DFT results

1. HfPbCO (P3m1, trigonal), under an applied pressure of 3 GPa: rev-vdW-DF2 ΔV/V -3.397 %
2. L12 PdFe₃ (Pm-3m, cubic): PET-OMat-S (machine-learned potential) (remark: without LO-TO splitting) highest Γ-point phonon frequency 271 cm-1
3. ordered Sn₀.₇₅Ge₀.₂₅O₂ (P2/m, monoclinic): PBE+D3 (remark: doubtful) hole effective mass (harmonic mean over directions) 2.763 mₑ
4. NbZr₂HfO₈ (P-4m2, tetragonal): PBE volume 11.2 Å³ per atom
5. silver copper sulfide (Cmcm, orthorhombic), biaxially strained by -3.6% in the (010) plane, cell otherwise fixed: PBE lowest optical phonon frequency at Γ (imaginary shown as negative) 33.78 cm-1
6. NiPd₅Co₁₀ (Pm, monoclinic), [001] axis strained uniaxially by +1%: SevenNet-0 (machine-learned potential) volume 12.5 Å³ per atom
7. BiBaLi (P-6m2, hexagonal): PET-MAD-S 1.6 (machine-learned potential) c44 16.00 GPa, Poisson's ratio from the Hill-averaged bulk and shear moduli 0.186, vL (polycrystal) 2.952 km/s, transverse acoustic velocity vT in polycrystalline form 1.833 km/s, Debye temperature from elastic constants 186.0 K
8. willemite-II silicon nitride (I-43d, cubic): SevenNet-0+D3(BJ) (machine-learned potential) volume 9.6 Å³ per atom; vs lab value: Si3N4 (P63/m): volume = 10.39 Å³/atom (150 K, diffraction)
9. HfBa₂Te₄ (I4/mmm, tetragonal), +2.4% equibiaxial strain in (001): PET-OMat-S (machine-learned potential) volume 40.2 Å³ per atom
10. Ga₂AsBi (P-4m2, tetragonal): optB86b-vdW volume 22.8 Å³ per atom
11. anatase TiO2 (I41/amd), +1.5% biaxial strain in the (001) plane: GFN1-xTB (tight binding) strain energy per atom 2.998 meV atom⁻¹, avg. in-plane stress (+ = tension) 3.119 GPa
12. W4Cu3 (Fmm2): vdW-DF-cx (remark: doubtful: it includes the strain energy of another functional's geometry) E_form 0.28 eV atom⁻¹
13. GeSi5 (I-4m2), -0.5% biaxial strain in the (110) plane: Tersoff (force field) (remark: without LO-TO splitting) highest Γ-point phonon frequency 530 cm-1
14. Sn9Si7 (Cmm2), -1.6% biaxial strain in the (001) plane: MACE-MPA-0 (machine-learned potential) volume 27.8 Å³ per atom
15. Pb₃Sn₃C₄Ge₂ (P3m1, trigonal): r2SCAN+rVV10 density of electronic states g(E) within roughly 0.4 eV on either side of the Fermi level 0.213 states/eV per atom
16. AuLi₃ (Fm-3m, cubic): PET-OMat-S (machine-learned potential) lowest optical phonon frequency at Γ (imaginary shown as negative) 158.4 cm-1